Computed values

Formula; Space group; Case; Method; Volume [Å^3/atom]; measured
tetragonal ScHfTaO6; P4_2nm, tetragonal; -; DFT-PBEsol; 12.0; -
β-Si3N4; -; under uniaxial strain of -2.25% in the [11-20] direction; MACE-MPA-0 (machine-learned potential); 10.5; unstrained Si3N4 (P63/m): volume = 10.40 Å³/atom (295 K, diffraction)
rhombohedral CuGePTe; R3m, rhombohedral; -; HSE12s; 23.1; -
trigonal Ba3SrNb2O9; P-3m1, trigonal; -; PET-OMat-S+D3(BJ) (machine-learned potential); 16.0; Ba3SrNb2O9 (P63/mmc): volume = 16.33 Å³/atom (diffraction)